- Na3Cl2Br (P-6m2), point defect V_Na^{×} (next to 6 Cl), supercell size: 24 atoms: GGA-PBE average nearest-neighbor outward relaxation at the defect site 0.136 Å, maximum displacement of a host atom from its unrelaxed position 0.537 Å
- Al5P2As3 (R3m), (11-20) surface, 8.0 Å film: GGA-PBE average nearest-neighbor distance ⟨d_NN⟩ 2.394 Å, height difference between the highest and lowest nuclei in the film 6.620 Å, minimum atomic pair distance r_min 2.336 Å
- CsRbH2 (R-3m), (11-20) surface, 4.3 Å film: PBE+D4 calculated E_gap 2.3 eV
- ordered Ta0.75Nb0.25C (P-6m2): MS2 density of electronic states g(E) within roughly 0.4 eV on either side of the Fermi level 0.387 states/eV per atom
- (1 1 0) MoGeSi surface (I4mm), slab thickness = 9.3 Å: GGA-PBE average nearest-neighbor distance ⟨d_NN⟩ 2.571 Å, height difference between the highest and lowest nuclei in the film 7.175 Å, minimum atomic pair distance r_min 2.521 Å
- Mg2CaI6, point defect V_I^{×} (next to 3 Mg) in a sheet, supercell size: 27 atoms: HSE calculated widest gap in the density of states around E_F 2.750 eV, calculated HOMO-LUMO gap 1.146 eV, total spin magnetic moment of the cell 1 μB, maximum local spin moment 0.048 μB
- (0 1 0) VTa2C3 surface (C2/c), slab thickness = 9.3 Å: GGA-PBEsol surface energy 3.3 J m⁻²
- siderite (iron carbonate) (R-3c), point defect B_C, B doping level: 25%: SCAN density of electronic states g(E) within roughly 0.4 eV on either side of the Fermi level 0.505 states/eV per atom, near-E_F spin polarization -100 %, total spin magnetic moment of the cell 17 μB, maximum local spin moment 3.924 μB
- (0 1 0) calcium carbide-II surface (C2/c), slab thickness = 8.2 Å: HSE calculated lowest direct band-gap energy E_dir 3.433 eV
- PbSnSTe (R3m), (11-20) surface, 6.5 Å film: GGA-PBEsol E_vac − E_VBM 4.4 eV
- ordered Mg0.5Zn0.5O (P4/mmm), point defect Sb_Zn, +3% biaxial strain in the (001) plane, 1/8 doping: GGA-PBE length of lattice vector a 3.131 Å, c 4.332 Å, avg. dopant–NN distance (6 neighbors) 2.287 Å, lattice volume change on a per-atom basis 3.584 %
- ordered NbAs0.5P0.5 (Imm2): GGA-PBEsol length of lattice vector a 3.355 Å, length of lattice vector b 3.403 Å, c 11.45 Å, theoretical density 7.415 g/cm3, average nearest-neighbor distance ⟨d_NN⟩ 2.541 Å, minimum atomic pair distance r_min 2.515 Å
- (1 0 0) SnSi2CGe2 surface (Imm2), slab thickness = 5.6 Å: GGA-PBEsol (remark: doubtful: it includes the strain energy of another functional's geometry) surface energy 1.2 J m⁻²
- TiV3Co4Si4 (Pm): GGA-PBEsol density of electronic states g(E) within roughly 0.4 eV on either side of the Fermi level 0.757 states/eV per atom
- (1 0 0) MoWTa surface (Fmm2), slab thickness = 4.8 Å: GGA-PBEsol electron work function 4.1 eV
- Rb2SeBr3Cl3 (R-3m): SevenNet-l3i5 (machine-learned potential) (remark: doubtful: it includes the strain energy of another functional's geometry) ΔE_f -1.1 eV/atom
- InTe (P63/mmc): HSE06@PBE calculated lowest direct band-gap energy E_dir 0.843 eV; vs experiment: InTe (P63/mmc): band gap = 2.1 eV (film, 1 layer, scanning tunnelling spectroscopy)
- (1 1 0) ordered Ge0.5Si0.5O2 surface (C2221), slab thickness = 10.0 Å: GGA-PBEsol average nearest-neighbor distance ⟨d_NN⟩ 1.673 Å, height difference between the highest and lowest nuclei in the film 6.592 Å, minimum atomic pair distance r_min 1.631 Å
- rock salt lead selenide, point defect Sn_Pb, sublattice concentration 1/16: HSE calculated widest gap in the density of states around E_F 0.448 eV, calculated HOMO-LUMO gap 0.448 eV; vs experiment: undoped PbSe (cubic, Fm-3m): band gap = 0.27 eV (300 K)
- (1 0 0) ordered PbS0.5Se0.5 surface (P4/nmm), slab thickness = 6.4 Å: r²SCAN calculated E_gap 0.7 eV; vs experiment: bulk PbS0.5Se0.5 (alloy, Fm-3m): band gap = 0.33 eV (300 K)
- WMo2S3Se3 (Cm), sheet, 2 layers: optB88-vdW (remark: doubtful) EA 4.4 eV
- AgAl (R-3m): GGA-PBE (remark: doubtful) mean Fermi velocity ⟨v_F⟩ 8.520 10⁵ m/s
- Ti2CaBaO6 (P4mm), point defect V_O^{×} (site 3 of 4), 30-atom supercell, referenced to the pure elements: GGA-PBE formation energy E_f 5.3 eV
- WSeTe (P-3m1), ultrathin sheet, 4 layers thick: PBE+rVV10L E_vac − E_VBM 4.1 eV
- W2TaC3 (P-6m2): GGA-PBEsol (remark: without LO-TO splitting) highest Γ-point phonon frequency 724 cm⁻¹
- Mg3SeTe2 (P63mc), In substituting for Mg (next to 1 Se and 3 Te), 1 in 18: revPBE (remark: doubtful) total spin magnetic moment of the cell 0.333 μB, maximum local spin moment 0.055 μB
- (11-20) ordered Ga0.5Al0.5P surface (P3m1), slab thickness = 5.8 Å: DFT-LDA E_vac − E_VBM 5.7 eV
- Zn2MgCdTe4 (Pm): GGA-PBEsol ΔE_f -0.5 eV/atom
- (1 0 0) Pd2LaSb2 surface (P4/nmm), slab thickness = 7.0 Å: r²SCAN average nearest-neighbor distance ⟨d_NN⟩ 2.757 Å, height difference between the highest and lowest nuclei in the film 5.359 Å, minimum atomic pair distance r_min 2.550 Å
- Au4Ti (I4/m): GGA-PBE (remark: doubtful) density of electronic states g(E) within roughly 0.4 eV on either side of the Fermi level 0.477 states/eV per atom
- ZrNF (F-43m), (110) surface, 7.3 Å film: HSE EA 1.5 eV
- Mo3W4N7 (P-6m2), point defect Nb_Mo (site 2 of 2), Nb doping level: 11.1%: BLYP density of electronic states g(E) within roughly 0.4 eV on either side of the Fermi level 0.545 states/eV per atom